Simulation summary

Compound  Space group  Functional  Result  experiment
Cs2CuAuBr6  P4/mmm  r2SCAN+rVV10  formation enthalpy -1.07 eV atom⁻¹  -
cubic LuTaOs2 intermetallic  #221  r2SCAN meta-GGA  incompressibility 221 GPa  -
cubic lead scandium niobate  -  r2SCANh  cell volume per atom 13.3 A^3/atom  -
VSbO3  Pnma  r2SCAN+U  volumetric mass density 6.21 g cm⁻³; energy above the lowest-energy combination of other phases 173 meV atom⁻¹  -
cubic Mn3Pt5 intermetallic  #229  r2SCAN meta-GGA  volumetric mass density 15.88 g cm⁻³; cohesive energy (E_coh) 5.34 eV atom⁻¹; DOS at the Fermi level 0.408 per eV per atom  -
monoclinic cobalt diphosphide (CoP2)  #14  r2SCAN meta-GGA  formation enthalpy -0.52 eV atom⁻¹  -
monoclinic thallium bismuth oxide (TlBiO2)  #15  r2SCAN+rVV10  net magnetic moment μ 0.00 μB per atom  -
tetragonal calcium copper oxychloride (Ca2CuO2Cl2)  #139  a test of r2SCAN's magnetic order (no splitting calculated)  average altermagnetic splitting ⟨ΔE⟩ from HSE06 0.000 eV  -
orthorhombic strontium aluminum carbide (SrAl2C2)  #62  r2SCAN meta-GGA  formation enthalpy -0.14 eV atom⁻¹  -
CuTe2Cl  P21/c  r2SCAN+D4  volumetric mass density 5.32 g cm⁻³; energy above the lowest-energy combination of other phases -46 meV atom⁻¹  -
KAuSe2  P2/m  HSE06 hybrid DFT  calculated minimum direct band gap 1.41 eV  -
tetragonal Co3Pt4Cu intermetallic  #123  r2SCAN meta-GGA  largest atom-resolved magnetic moment 2.22 μ_B; saturation magnetisation μ_0M_s 0.83 T; Fermi-level spin polarization magnitude 53 %; FM stabilisation energy against the most favourable competing order 18 meV per magnetic atom  -
orthorhombic thallium mercury oxide (Tl2HgO2)  #58  r2SCAN+rVV10  volumetric mass density 10.02 g cm⁻³; energy above the lowest-energy combination of other phases 56 meV atom⁻¹; cohesive energy (E_coh) 2.79 eV atom⁻¹  -
monoclinic Ni3RhGe3Sb  #6  r2SCAN meta-GGA  volumetric mass density 8.68 g cm⁻³; energy above the lowest-energy combination of other phases 47 meV atom⁻¹; cohesive energy (E_coh) 4.50 eV atom⁻¹; DOS at the Fermi level 0.39 per eV per atom  -
EuPdTe  P63/mmc  DFT (PBE)  largest atom-resolved magnetic moment 6.86 μ_B; saturation magnetisation μ_0M_s 1.06 T; Fermi-level spin polarization magnitude 98 %; FM stabilisation energy against the most favourable competing order 8 meV per magnetic atom  -
monoclinic LiMnP2O7  #5  r2SCAN+U  cell volume per atom 10.6 A^3/atom  LiMnP2O7 (P21): volume = 11.58 Å³/atom (diffraction)
tetragonal Ag2AuTl2In4 intermetallic  #139  r2SCAN meta-GGA  rigidity modulus 15 GPa; modulus of elasticity in tension 40 GPa  -
monoclinic CuB6S2  #12  DFT (PBE)  net magnetic moment μ 0.00 μB per atom  -
ZrGa3Al  P4/mmm  DFT (PBE)  incompressibility 85 GPa  -
monoclinic CeFe4Pd11 intermetallic  #12  DFT (PBE)  formation enthalpy -0.24 eV atom⁻¹  -
tetragonal barium manganese niobium oxide (Ba3MnNbO7)  #107  r2SCAN+U  volumetric mass density 6.26 g cm⁻³; energy above the lowest-energy combination of other phases 34 meV atom⁻¹; DOS at the Fermi level 0.11 per eV per atom  -
CsGeCl3  P21/m  HSEsol  formation enthalpy -1.43 eV atom⁻¹  -
Li2SiF6  P21212  the Bethe-Salpeter equation (on r2SCAN's bands)  BSE binding energy of the lowest singlet exciton 2.095 eV; energy of the first bright exciton relative to the lowest singlet exciton 271 meV; energy of the first non-dark singlet exciton relative to the lowest singlet 54 meV; total oscillator strength density of the lowest-lying bright exciton 0.13 per nm³; lowest bright exciton oscillator strength for optimally polarised light 0.4 per nm³; singlet–triplet exchange splitting of the lowest exciton 268.4 meV  -
monoclinic magnesium gold rhodium oxide (MgAu2RhO4)  #10  r2SCAN meta-GGA  volumetric mass density 9.82 g cm⁻³; energy above the lowest-energy combination of other phases -33 meV atom⁻¹; DOS at the Fermi level 0.59 per eV per atom  -
orthorhombic Zr3Rh2PtSn3 intermetallic  #44  r2SCAN meta-GGA  cell volume per atom 21.4 A^3/atom  -
Be5B12  P1  r2SCANh  cell volume per atom 7.5 A^3/atom  -
tetragonal magnesium orthotitanate (Mg2TiO4)  #91  r2SCAN meta-GGA  cell volume per atom 10.7 A^3/atom  -
RbMgP  P4/nmm  HSE06 hybrid DFT  cell volume per atom 26.8 A^3/atom  -
orthorhombic lithium zinc oxide (Li10Zn2O7)  #38  r2SCAN meta-GGA  volumetric mass density 2.99 g cm⁻³; cohesive energy (E_coh) 3.88 eV atom⁻¹  -
orthorhombic lutetium zirconium tantalum oxide (LuZrTaO6)  #31  HSE06 hybrid DFT  calculated electronic band gap 5.08 eV  -
orthorhombic calcium oxide (CaO6)  #25  r2SCAN meta-GGA  net magnetic moment μ 0.00 μB per atom  -
Fe2TeO6  P42/mnm  r2SCAN+U  volumetric mass density 5.72 g cm⁻³; energy above the lowest-energy combination of other phases -97 meV atom⁻¹  -